- chalcopyrite AgGaSe2 (space group I-42d): PBE volume 25.8 Å³/atom; vs lab value: volume 24.42 Å³/atom (diffraction)
- L12 Pd3Sn (space group Pm-3m): PBE0 volume 16.0 Å³/atom; vs lab value: volume 15.61 Å³/atom (diffraction)
- L12 ErPt3: revTPSS volume 16.5 Å³/atom; vs lab value: volume 16.63 Å³/atom (diffraction)
- CeWO4Cl (space group Pc): HSEsol volume 15.4 Å³/atom; vs lab value: volume 15.78 Å³/atom (298 K, diffraction)
- Li2Pt3B (space group P4332): r²SCAN volume 13.0 Å³/atom; vs lab value: volume 12.84 Å³/atom (diffraction)
- ZrS3 (space group P2_1/m): optB86b-vdW volume 20.8 Å³/atom
- rock-salt VN (space group Fm-3m): OFR2 volume 8.6 Å³/atom; vs lab value: volume 8.79 Å³/atom (diffraction)
- hcp Y (space group P6_3/mmc): RPBE volume 34.1 Å³/atom; vs lab value: volume 33.79 Å³/atom (diffraction)
- rock salt UO: AM05 volume 13.7 Å³/atom; vs lab value: volume 14.89 Å³/atom (diffraction)
- erlichmanite (OsS2): revTPSS volume 14.9 Å³/atom; vs lab value: volume 14.79 Å³/atom (diffraction)
- A15 V3Ga (space group Pm-3n): r²SCAN+D3 volume 13.6 Å³/atom
- 1T-ZrS2 (space group P-3m1): revPBE+D3 volume 21.0 Å³/atom
- URu2Si2 (space group I4/mmm): rev-vdW-DF2 volume 16.3 Å³/atom; vs lab value: volume 16.37 Å³/atom (diffraction)
- Ni2TiAl (space group Fm-3m): r²SCAN+D3 volume 12.3 Å³/atom
- NaCl-type SrSe: revTPSS volume 30.8 Å³/atom; vs lab value: volume 30.23 Å³/atom (diffraction)
- La2O2Te (space group I4/mmm): MS2 volume 22.0 Å³/atom; vs lab value: volume 22.13 Å³/atom (diffraction)